Computed values

According to DFT-PBEsol, TaVCrC2 (space group R3m, no. 160) has a lattice constant a of 2.974 Å, a lattice constant c of 20.50 Å, a density of 9.771 g/cm³, a mean distance to the nearest neighbour of 2.031 Å and a shortest distance between two atoms of 1.942 Å.

At the DFT-PBEsol level, Cu substituting for Al in Fe3Al (space group Fm-3m) (1 in 8) shows a lattice constant a of 5.656 Å, a mean distance from the doped site to its 8 nearest neighbours of 2.423 Å and a change in volume per atom of -0.100 %.

According to DFT (r2SCAN), MgCuVO4 (space group Cmcm, no. 63) has a lattice constant a of 5.700 Å, a lattice constant b of 8.626 Å and a lattice constant c of 6.244 Å. Experiment gives MgCuVO4 (Cmcm) a = 5.693, b = 8.706, c = 6.279 Å (single crystal, single-crystal X-ray diffraction, on the paper's own axes).

At the DFT (r2SCAN) level, the W(Au) defect in fcc Au (1 in 27) shows a lattice constant a of 4.120 Å, a mean distance from the doped site to its 12 nearest neighbours of 2.872 Å and a change in volume per atom of -0.231 %.

According to DFT (r2SCAN), Ru2PtGa3 (space group P4/mmm) has a lattice constant a of 3.047 Å, a lattice constant c of 8.950 Å, a density of 12.12 g/cm³, a mean distance to the nearest neighbour of 2.585 Å and a shortest distance between two atoms of 2.548 Å.

At the DFT (r2SCAN) level, the Zn(Ni) defect in CaNi4Ga8 (space group C2/m, no. 12) (1 in 8) shows a lattice constant a of 9.964 Å, a lattice constant b of 8.571 Å, a lattice constant c of 5.140 Å, a mean distance from the doped site to its 10 nearest neighbours of 2.618 Å and a change in volume per atom of 1.938 %.

According to r²SCAN+D3(BJ), the Cl(Se) defect in ordered MoSSe0.5Te0.5 (space group P3m1, no. 156) (1 in 4) has a lattice constant a of 3.295 Å, a lattice constant c of 12.81 Å, a mean distance from the doped site to its 3 nearest neighbours of 2.531 Å and a change in volume per atom of -0.157 %.

At the DFT (r2SCAN) level, Ga4NAs2Sb (space group I-4, no. 82) shows a lattice constant a of 5.524 Å and a lattice constant c of 10.83 Å.

At the DFT (r2SCAN) level, ScZr4N4 (space group I4/m, no. 87) shows a lattice constant a of 7.265 Å and a lattice constant c of 4.571 Å.

According to DFT (r2SCAN), IrCo2Al (space group P4/mmm, no. 123) has a lattice constant a of 2.621 Å, a lattice constant c of 6.925 Å, a density of 11.76 g/cm³, a mean distance to the nearest neighbour of 2.529 Å and a shortest distance between two atoms of 2.521 Å.

At the DFT (r2SCAN) level, the Ge(Cu) defect in cuprite (Cu2O) (12.5% Ge) shows a lattice constant a of 4.343 Å, a mean distance from the doped site to its 2 nearest neighbours of 2.088 Å and a change in volume per atom of 1.273 %.

According to DFT (r2SCAN), the Cd(Pd) defect in Y3Pd2Sn3 (space group P31m, no. 157) (1 in 6) (remark: doubtful: the cells may differ in a second way, such as a distortion that only some of them made, so their differences needn't come from the stated change) has a lattice constant a of 7.893 Å, a lattice constant c of 3.665 Å, a mean distance from the doped site to its 9 nearest neighbours of 3.111 Å and a change in volume per atom of 5.107 %.

According to r²SCAN+D3(BJ), the Cl(Se) defect (site 3 of 4) in ordered SnS1.2Se0.8 (space group Cm, no. 8) (1 in 8) has a lattice constant a of 13.83 Å, a lattice constant b of 3.727 Å, a lattice constant c of 14.31 Å, a mean distance from the doped site to its 3 nearest neighbours of 2.795 Å and a change in volume per atom of 0.690 %.

At the DFT (r2SCAN) level, Cd substituting for Sb (4-fold site) in Ba2Cu4AsSb3 (space group C222) (1 in 9) shows a lattice constant a of 6.537 Å, a lattice constant b of 6.542 Å, a lattice constant c of 10.63 Å, a mean distance from the doped site to its 4 nearest neighbours of 2.687 Å and a change in volume per atom of -0.162 %.

According to DFT (r2SCAN), Rh5Sn (space group Cmmm, no. 65) has a lattice constant a of 3.873 Å, a lattice constant b of 11.65 Å and a lattice constant c of 3.892 Å.

At the hybrid DFT (HSE06) level, ordered MgGeP0.5As1.5 (space group P1, no. 1) shows a lattice constant a of 5.885 Å, a lattice constant b of 5.926 Å, a lattice constant c of 6.874 Å, a density of 3.902 g/cm³, a mean distance to the nearest neighbour of 2.425 Å and a mean distance from Ge to its 4 nearest neighbours of 2.409 Å.

According to DFT (r2SCAN), LaInO3 (space group P2_1/m, no. 11) has a lattice constant a of 6.134 Å, a lattice constant b of 4.114 Å and a lattice constant c of 6.700 Å.

According to r²SCAN+D3(BJ), P substituting for Se (site 1 of 6) in NbMo3Se6Te2 (space group P1) (1 in 12) has a lattice constant a of 3.368 Å, a lattice constant b of 5.880 Å, a lattice constant c of 13.64 Å, a mean distance from the doped site to its 3 nearest neighbours of 2.412 Å and a change in volume per atom of -1.167 %.

According to r²SCAN+D3(BJ), As substituting for Se (site 4 of 4) in NbMoS2Se2 (space group Pm) (1 in 8) has a lattice constant a of 5.729 Å, a lattice constant b of 3.292 Å, a lattice constant c of 12.67 Å, a mean distance from the doped site to its 3 nearest neighbours of 2.617 Å and a change in volume per atom of -0.469 %.

According to DFT (r2SCAN), the Si(Al) defect in Rb2LiAlF6 (space group P-3m1, no. 164) (1 in 6) has a lattice constant a of 5.962 Å, a lattice constant c of 4.957 Å, a mean distance from the doped site to its 6 nearest neighbours of 1.708 Å and a change in volume per atom of 4.658 %.

At the DFT (r2SCAN) level, ordered Si0.5Ge0.5 (space group Cmc2_1, no. 36) shows a lattice constant a of 3.907 Å, a lattice constant b of 10.94 Å and a lattice constant c of 12.88 Å.

According to DFT (r2SCAN), Ra2YMoO6 (space group Fm-3m, no. 225) has a lattice constant a of 8.475 Å.

According to hybrid DFT (HSE06), Y3Sc2InN6 (space group P2/m, no. 10) has a lattice constant a of 4.735 Å, a lattice constant b of 4.707 Å and a lattice constant c of 7.503 Å.

According to DFT (r2SCAN), the Li(Cu) defect in ZrCuGa (space group Pnma, no. 62) (1 in 8) has a lattice constant a of 6.542 Å, a lattice constant b of 4.152 Å, a lattice constant c of 7.266 Å, a mean distance from the doped site to its 10 nearest neighbours of 2.793 Å and a change in volume per atom of 0.596 %.